Cu2MnGeS4 (space group I-42m, no. 121), substitutional Hg impurity at the Cu site, 1 in 8 by MACE-MPA-0+D3(BJ) (machine-learned potential) => substitutional energy 0.95 eV
Pd2As (space group Cc, no. 9), neutral Pd-on-As antisite (8-fold site), 36-atom cell by GGA-PBEsol => electronic DOS in a window of about ±0.4 eV centered on the Fermi energy 0.455 states/eV per atom
TaPd2Cu (space group P4/mmm, no. 123), (110) surface plane, 10.0 Å film by LDA => work function φ 4.84 eV
TbNi2P2 (space group I4/mmm, no. 139), (100) surface plane, 5.7 Å film by GGA-PBEsol => work function φ 3.95 eV
TiSnNbS6 (space group Cm), Bi substituting for Sn, 16.7% Bi by HSE06+D3(BJ) => electronic DOS in a window of about ±0.4 eV centered on the Fermi energy 0.221 states/eV per atom
zinc blende GaSb, substitutional Mn impurity at the Ga site, 1 in 16 by DD-r²SCANH => calculated widest DOS gap near the Fermi level EF 0.340 eV, maximum atom-resolved spin moment 4.119 μB; vs experiment: undoped GaSb (zincblende, F-43m): band gap 0.7 eV (300 K)
L12 TiPt3 (space group Pm-3m), Au substituting for Ti, 11.1% Au by HSE => electronic DOS in a window of about ±0.4 eV centered on the Fermi energy 0.308 states/eV per atom
1T-TiSe2, substitutional Te impurity at the Ti site, 1 in 9 by r²SCAN+D3(BJ) => length of lattice vector a 3.605 Å, c-axis length 6.022 Å, average of the 6 shortest interatomic distances from the doping site 2.701 Å, relative variation of the volume per atom 3.626 %
MgLaPt (space group P4/nmm, no. 129), (100) surface plane, 6.3 Å film by r²SCAN => surface energy per unit area 1.05 J m⁻²
Ti2MoC3 (space group Pnma, no. 62), (001) surface plane, 4.6 Å film by HSEsol => work function φ 4.28 eV
Sr4AuN2I (space group R-3m), neutral Au-on-I antisite, 32-atom cell, from the pure elements by GGA-PBEsol => formation energy E_f 2.57 eV
In2SnO5 (space group Cmcm), (001) surface, 5.2 Å film by GGA-PBEsol => electron affinity 4.85 eV
Zr3PtPd2Al3 (space group P-62m, no. 189), (10-10) surface plane, 6.0 Å film by r²SCAN+SOC => surface energy per unit area 2.00 J m⁻²
Ti5Zn4Al (space group P4/mmm) by r²SCAN => electronic DOS in a window of about ±0.4 eV centered on the Fermi energy 0.531 states/eV per atom, spin polarization around the Fermi energy 8.07 %, maximum atom-resolved spin moment 0.865 μB
Ni2As (space group Fm-3m, no. 225) by mBEEF => electronic DOS in a window of about ±0.4 eV centered on the Fermi energy 0.802 states/eV per atom
TiTa4Mo5 (space group P4/mmm, no. 123), (101) surface plane, 9.4 Å film by HSE03 => work function φ 3.81 eV
Hf3S2SeTe3 (space group R3, no. 146), 2D sheet, 1 layer by optB88-vdW (remark: doubtful: the gap is so narrow that the bands may be crossed or inverted) => calculated minimum direct band gap 0.772 eV
MgH6Cu3O6Cl2 (space group P-3m1), neutral Cu vacancy, 36-atom cell by r²SCAN+D4 (remark: doubtful: the moment doesn't fit the electron count, so bands are partly filled on this k-mesh) => net spin magnetisation per cell 3.377 μB, maximum atom-resolved spin moment 0.698 μB
Sc4CS3 (space group Cmmm) by HISS => elastic Debye temperature θD 637.4 K
hexagonal Sm2O3 (space group P-3m1, no. 164) by r²SCAN-L => electronic DOS in a window of about ±0.2 eV centered on the Fermi energy 1.686 states/eV per atom, spin polarization around the Fermi energy 100 %, maximum atom-resolved spin moment 4.903 μB
BaIrO5 (space group P-1, no. 2), substitutional Ru impurity at the Ir site, 1 in 4 by LDA => electronic DOS in a window of about ±0.4 eV centered on the Fermi energy 0.492 states/eV per atom
SrSnO3 (space group Cmcm, no. 63), (110) surface plane, 6.1 Å film by HSE => electron affinity 2.97 eV
InGaWO6 (space group P-421m, no. 113), neutral Ga-on-W antisite, 36-atom cell by HISS => calculated widest DOS gap near the Fermi level EF 0.979 eV, calculated HOMO-LUMO energy gap ΔEHL 0.000 eV, net spin magnetisation per cell 3 μB, maximum atom-resolved spin moment 0.810 μB
Zr4AlAs (space group P4/mcc, no. 124), (101) surface plane, 4.2 Å film by r²SCAN => surface energy per unit area 1.74 J m⁻²